Simulation summary

* Fe₅Ni₄Cu [P1̄, triclinic]: DFT-r2SCAN V/N 11.3 Å3/atom
* ScMn₆Sn₂Ge₄ [P6/mmm, hexagonal]: DFT-r2SCAN V/N 15.2 Å3/atom
* Sr2RhPt3Sn4 [P-4m2]: DFT-r2SCAN V/N 22.8 Å3/atom
* CaAl₂Ge₂ [P3̄m1, trigonal]: DFT-r2SCAN V/N 21.5 Å3/atom; vs experiment: volume = 21.68 Å³/atom (293 K, diffraction)
* Mg2Pd5ZnSi2 [P4/mbm]: DFT-r2SCAN V/N 15.4 Å3/atom
* HfP2 [I4/mcm]: DFT-r2SCAN V/N 17.0 Å3/atom
* Ba₃(UO₂)₂(As₂O₇)(AsO₄)₂ [C2/c, monoclinic]: DFT-r2SCAN V/N 15.8 Å3/atom; vs experiment: volume = 15.69 Å³/atom (293 K, diffraction)
* SrMg₅Au₂ [Immm, orthorhombic]: DFT-r2SCAN V/N 23.7 Å3/atom